A 2D slab of Se2W was studied in SCAN, where its mean in-plane stiffness (2D Young's modulus) equals 128.6 N/m.
Within DFT-PBE, AuFeV2 in #123 is found to have a magnetization M of 0.16 Bohr magnetons per atom.
Within DFT-PBE, AlNZr2 in #194 (+2% isotropic strain within the (0001) plane) is found to have a N(E) within ~0.2 eV of EF of 0.398 states/eV per atom, a ΔE vs. the undeformed cell of 10.97 meV atom⁻¹ and an avg. in-plane stress (+ = tension) of 5.303 GPa.
Cs2PbMgBr6 in Pmm2 was studied in r²SCAN+rVV10, where its mean atomic volume equals 36.1 Å³/atom.
Co4NiRu5 in #123 (in the unit cell of Fe5Co4Ni) was studied in DFT-PBEsol, where its maximum site-projected spin moment equals 1.128 μB.
HfNb2Si8V in #44 was studied in MACE-MPA-0 (machine-learned potential), where its lowest optical-branch frequency at the BZ center (negative for an imaginary mode) equals 94.83 cm-1.
CdMg3Te6Zn2 in #156 was studied in DFT-PBEsol, where its formation energy per atom equals -0.59 eV per atom.
As6Ga5In in #146 was studied in GFN1-xTB (tight binding), where its bulk modulus B0 equals 59 GPa.
Within r²SCAN+rVV10, h-BN in P63/mmc (-1.2% biaxial strain in the (0001) plane) is found to have a mean atomic volume of 8.6 Å³/atom. Experiment gives unstrained BN (P63/mmc) a volume of 9.04 Å³/atom (diffraction).
ScNi5 in P6/mmm (-1.6% uniaxial strain along [0001]) was studied in PET-OMat-S (machine-learned potential), where its mean atomic volume equals 12.7 Å³/atom. As measured, unstrained ScNi5 (P6/mmm) has a volume of 12.34 Å³/atom (diffraction).
Within DFT-PBE, zinc-blende GaP (+2.4% biaxial strain in (001), no Poisson relaxation) (remark: doubtful) is found to have an εs of 13.9. In the lab, unstrained GaP (zincblende, F-43m) shows a static permittivity of 11 (300 K).
Within MACE-MPA-0 (machine-learned potential), Th3Tl5 in #63 (+0.5% isotropic strain within the (001) plane) is found to have a mean atomic volume of 28.9 Å³/atom.
HfN5Nb2Ta2 in #107 (-0.8% isotropic strain within the (001) plane) was studied in DFT-PBEsol, where its avg. in-plane stress (+ = tension) equals -7.056 GPa.
Ca4CrO6 in #15 was studied in DFT-r2SCAN, where its maximum site-projected spin moment equals 1.990 μB.
Within DFT-HSE06, Bi4Se3Te3 in Pm is found to have a calculated min. direct gap of 1.201 eV.
Within DFT-PBE, Ba3AlAs3 in Cmce (+0.75% shear strain between [010] and [001]) is found to have a hole effective mass mh* harmonically averaged over directions of 0.804 m_e, a ΔE vs. the undeformed cell of 0.126 meV atom⁻¹ and a stress in shear of 0.140 GPa.